Computed values

[r2SCAN] tetragonal NaPt4Ga2 [P42/mnm, tetragonal], (110) slab: surface energy = 1.37 J/m2
[r2SCAN] cubic Cd4B6O13 [I-43m, cubic]: net magnetic moment = 0.00 μB/atom
[r2SCAN] Cu7Ge [Fm-3m], (110) surface: surface energy = 1.56 J/m2
[r2SCAN+U+rVV10] haydeeite (Cu3Mg(OH)6Cl2) (remark: the magnetic order is undecided): largest atomic moment = 0.72 μB, magnetisation = 0.18 T, lead of parallel spins over the best other order = 0.0 meV per magnetic atom
[r2SCAN+rVV10] tetragonal AgIn2AsS2 [I-4m2, tetragonal]: shear modulus = 17 GPa, Young's modulus = 47 GPa
[r2SCAN+U] MnMoO4 [P-1]: net magnetic moment = 0.00 μB/atom
[r2SCAN] tetragonal Pd2Cu3 [P4/mmm, tetragonal]: formation energy = -0.11 eV/atom
[r2SCAN+rVV10] cubic Sc3CdO [Pm-3m, cubic]: net magnetic moment = 0.00 μB/atom
[r2SCAN, with HSE06's ε∞] orthorhombic Gd2WO6 [P212121, orthorhombic]: highest vibration at Γ, with the longitudinal shift = 839 cm⁻¹
[r2SCAN+rVV10] TaSe3 [P21/m], (10-2) surface: surface energy = 0.26 J/m2
[r2SCAN+rVV10] hexagonal Pr3TaO4Br6 [P63/m, hexagonal]: volume = 22.1 Å³/atom
[HSE06] cubic tetrafluorosilane [I-43m, cubic]: calculated band gap = 10.11 eV
[r2SCAN] tetragonal magnesium acetylide [P42/mnm, tetragonal]: bulk modulus = 83 GPa
[r2SCAN+U] triclinic Ca3Fe2Re2O12 [P1, triclinic]: calculated band gap = 0.65 eV
[r2SCAN] PbB2Se4 [I422]: density-of-states mass of the electrons = 1.41 mₑ, density-of-states mass of the holes = 1.60 mₑ, electrons' least distance to the next band, among the states near their edge = 0.31 eV, electron mass in the lightest direction = 0.34 mₑ, electron mass in the heaviest direction = 1.21 mₑ, distance from the electrons' edge to the other spin's = 0.00 eV
[r2SCAN] tetragonal Pr2ZnBi4 [P-4m2, tetragonal], (112) slab: adsorption energy of whole H2 in r2SCAN = -0.17 eV
[r2SCAN+rVV10] monoclinic LiPdAg3 [C2/c, monoclinic]: shear modulus = 32 GPa, Young's modulus = 87 GPa
[HSE06] LiCd2GaS4 [I-42m]: calculated band gap = 3.07 eV
[r2SCAN+rVV10] rhombohedral TlNdTe2 [R-3m, rhombohedral]: shear modulus = 20 GPa, Young's modulus = 51 GPa
[r2SCANh] cubic Ga26SnN27 [Fm-3m, cubic]: formation energy = -0.15 eV/atom
[RPBE] orthorhombic TbCuZn2 [Cmcm, orthorhombic], (010) slab: adsorption energy of H by RPBE = -0.37 eV, adsorption energy of CH3 by RPBE = 0.59 eV, adsorption energy of H less that of CH3 by RPBE = -0.97 eV
[r2SCAN+rVV10] hcp copper, no spin: volume = 11.3 Å³/atom; vs measured: Cu (Fm-3m): volume 11.49 Å³/atom (180 K, diffraction)
[r2SCAN+U] orthorhombic CaTi3O7 [Pnma, orthorhombic]: volume = 13.3 Å³/atom
[HSE06] tetragonal BeCdGe2P4 [I-4, tetragonal]: calculated least direct gap = 2.01 eV, calculated band gap with spin-orbit coupling = 1.68 eV, density = 4.08 g/cm³, energy above competing phases = 46 meV/atom
[r2SCAN] orthorhombic ScTiN [Pnma, orthorhombic]: formation energy = -1.36 eV/atom
[r2SCAN, from the Fermi surface] trigonal Co2Ni7 [P-31m, trigonal]: mean plasma frequency = 6.32 eV
[r2SCAN, against HSE06's band edges] hexagonal strontium aluminate [P63, hexagonal], interstitial fluorine atom: defect's donor level, below the conduction-band bottom = 4.88 eV, defect's deepest level, from the nearer band edge = 1.34 eV, defect's acceptor level, above the valence-band top = 1.34 eV
[the study of doping limits (r2SCAN+rVV10, against HSE06's band edges)] orthorhombic Ba2CdSe3 [Pnma, orthorhombic]: n-type doping limit below the conduction-band bottom = 0.24 eV, p-type doping limit above the valence-band top = -0.26 eV, lower doping limit = -0.26 eV
[r2SCAN+rVV10] monoclinic LiBaPb11 [C2/m, monoclinic]: elongation of the equilibrium shape = 1.09, flatness of the equilibrium shape = 1.011, share of the equilibrium shape on its main form of face = 16 %, mean surface energy of the equilibrium shape = 0.48 J/m², formation energy of a 5 nm particle = -0.052 eV per atom, sphericity of the equilibrium shape = 0.96
[r2SCAN] Hf4InN2 [Cmcm], (001) surface: surface energy = 1.73 J/m2
[DD-r2SCANH with spin-orbit coupling] Ca2Sn3O8 [C2/m]: excess of the least direct gap over the band gap by DD-r2SCANH = 0.28 eV
[r2SCAN] rhombohedral VSi [R-3m, rhombohedral]: net magnetic moment = 0.00 μB/atom